First-principles data

Calculations on the (101) surface of tetragonal Co₂ZnAl₃ (space group P4/mmm) (5.5 Å thick film) with DFT-LDA (remark: doubtful) yield a work function of 4.27 eV.
Calculations on the (010) surface of NiIn2 (space group Fddd) (4.7 Å film) with DFT-LDA (remark: doubtful: the k-mesh, or the interpolation on it, may be too coarse) yield a work function of 4.23 eV.
Calculations on a slab cut parallel to the (100) plane of HfAu₄Ga (~7 Å slab cut parallel to the {110} planes of the tetragonal parent structure) with DFT (PBEsol) yield a work function of 4.81 eV.
Experimentally, TiTe2 (1T-CdI2 type, P-3m1) has a work function of 5.5 eV ((001) face, very-low-energy electron diffraction). With r2SCAN meta-GGA, we obtain for a nanosheet of rhombohedral TiTe₂ (space group R3̄m) (1-layer slab) a work function of 4.92 eV.
Calculations on the (112̄0) surface of η-Ti₃N₂ (7.5 Å thick film) with r2SCAN meta-GGA yield a work function of 3.13 eV.
Calculations on the (101) surface of TiAu4 (space group I4/m) (6.7 Å film) with DFT (PBEsol) yield a work function of 5.11 eV.
Calculations on the (110) surface of orthorhombic La₅Ga₂ (space group Ibam) (14.0 Å thick film) with HSE06 hybrid DFT yield a work function of 2.92 eV.
With r2SCAN meta-GGA, we obtain for the (100) surface of monoclinic RhAg₂F₈ (space group C2/m) (4.8 Å thick film) (remark: doubtful) a work function of 7.27 eV.
With DFT (PBEsol), we obtain for the (110) surface of tetragonal SrSc₄Zn₅ (space group P4/mmm) (4.8 Å thick film) a work function of 3.38 eV.
Calculations on the (110) surface of cubic HfZrMoIr (space group F4̄3m) (4.6 Å thick film) with r2SCAN+SOC yield a work function of 4.16 eV.
With r2SCAN meta-GGA, we obtain for the (10-10) surface of Mn2ZnC (space group P63/mmc) (7.3 Å film) a work function of 3.84 eV.
Calculations on the (100) surface of tetragonal CaIrNiP₂ (space group I4̄m2) (9.9 Å thick film) with r2SCAN+rVV10 yield a work function of 4.03 eV.
With DFT (PBEsol), we obtain for the (101̄0) surface of hexagonal Sc₆PtSe₂ (space group P6̄2m) (12.9 Å thick film) a work function of 3.33 eV.
Calculations on the (110) surface of YSc2CuAl3Ge2 (space group Amm2) (7.6 Å film) with DFT (PBEsol) yield a work function of 3.69 eV.
Calculations on a slab cut parallel to the (100) plane of BaPdInSn₂ (film thickness ~10 Å, plane indexed on the ordered lattice, Cd replacing the outermost In atoms) with HSE12s+SOC yield a work function of 3.62 eV.
Calculations on the (001) surface of monoclinic TiMoSi₄ (space group C2/m) (14.1 Å thick film) with r2SCAN meta-GGA yield a work function of 4.36 eV.
Calculations on the (100) surface of tetragonal Co₂AgCu (space group I4/mmm) (3.6 Å thick film) with optB86b-vdW+SOC yield a work function of 4.68 eV.
Measurements on Au (Fm-3m) find a work function of 5.1 eV (photoelectric). Calculations on the (112̄0) surface of face-centered cubic Au (10.3 Å thick film) with DFT (PBEsol) yield a work function of 5.08 eV.
Calculations on the (100) surface of tetragonal SrScP (space group P4/nmm) (10.4 Å thick film) with HSE03 yield a work function of 3.13 eV.
Calculations on the (001) surface of orthorhombic NbWB (space group Cmcm) (4.7 Å thick film) with DFT (PBEsol) yield a work function of 4.05 eV.
With HSE06 hybrid DFT, we obtain for the (0001) surface of rhombohedral CoNi (space group R3̄m) (8.0 Å thick film) (remark: doubtful: the run may have ended in a false, metastable or unconverged electronic or spin state) a work function of 4.85 eV.
Calculations on the (11-20) surface of NbAu2Ag (space group R3m) (4.4 Å film) with HSE06 hybrid DFT yield a work function of 4.41 eV.
Calculations on tin substituting for gallium in a sheet of RhGaSe₃ (1 out of 4) with r2SCAN+D3(BJ) yield a work function of 5.14 eV.
Calculations on the (010) surface of orthorhombic Y₂Al (space group Pnma) (10.1 Å thick film) with HSE06 hybrid DFT yield a work function of 3.56 eV.